Within DFT-r2SCAN, Sn$_4$C (I4$_1$/a) is found to have a magnetic moment per atom of 0.00 Bohr magnetons per atom.
Within the RPA on formation and cohesion (on r2SCAN's orbitals), B2 ScPt (Pm-3m) is found to have a formation energy in the random phase approximation of -1.26 eV atom⁻¹ and a RPA cohesive energy of 6.02 eV atom⁻¹. Measurements on it find a formation enthalpy of -209.6 kJ/mol.